Computed values

Task: estimate the OFR2 result for hexagonal MgLi₅ in P-62m.
Answer: volume 19.8 A^3/atom

Task: estimate the MACE-MPA-0 (machine-learned potential) result for MoAg in R-3m.
Answer: volume 16.5 A^3/atom

Q: What does MS-PBEl give for Fe2MnPt in Fm-3m?
A: The volume is 13.1 A^3/atom.

Q: What does DFT (r2SCAN) give for orthorhombic Hf₃TiC₃N in Amm2?
A: The volume is 11.7 A^3/atom.

Task: estimate the DFT (PBEsol) result for monoclinic Al₆AsN₅ in Cm.
Answer: volume 12.0 A^3/atom

Q: What does DFT (r2SCAN) give for tetragonal RhPd₄Zn₅ in P4/mmm?
A: The volume is 13.8 A^3/atom.

Task: estimate the PET-MAD-S 1.6+D3(BJ) (machine-learned potential) result for cubic Ge₃Cl₈ in F-43c.
Answer: volume 30.0 A^3/atom

Task: estimate the DFT (r2SCAN) result for Zr3PbC in Cmcm.
Answer: volume 19.6 A^3/atom

Task: estimate the r2SCAN-L result for orthorhombic SrMgSn₂Se₄ in Cmmm (+3% biaxial strain in the (100) plane).
Answer: volume 27.5 A^3/atom

Task: estimate the DFT (r2SCAN) result for cubic AlSe in Fm-3m.
Answer: volume 20.1 A^3/atom

Q: What does SevenNet-0 (machine-learned potential) give for monoclinic ordered In₀.₂₅Al₀.₇₅As₀.₅P₀.₅ in Pm?
A: The volume is 23.4 A^3/atom.

Task: estimate the EAM (force field) result for CoPt2Ni9 in P4/mmm.
Answer: volume 11.3 A^3/atom

Task: estimate the rigid-ion Morse (force field) result for Li2O in P42/mnm.
Answer: volume 10.0 A^3/atom
Experimentally, Li2O (Fm-3m) has a volume of 8.22 Å³/atom (diffraction).

Task: estimate the PET-OMat-S (machine-learned potential) result for Pt3Pd4 in R3.
Answer: volume 15.4 A^3/atom

Q: What does DFT (PBEsol) give for D019 Fe3Ga in P63/mmc (spins parallel)?
A: The volume is 11.5 A^3/atom.
Experimentally, Fe3Ga (Pm-3m) has a volume of 12.45 Å³/atom (diffraction).

Task: estimate the hybrid DFT (HSE06) result for rhombohedral Rb₃SbSeTe₃ in R3m.
Answer: volume 43.1 A^3/atom